Simulation summary

r2SCAN+U predicts that CaCoO2 (space group I-42d, #122) has a cell volume per atom of 12.9 Å³/atom.

r2SCAN+rVV10 predicts that Yb2O3 (space group C2/m) has a cell volume per atom of 12.8 Å³/atom. In experiments on Yb2O3 (Ia-3), the volume is 14.18 Å³/atom (diffraction).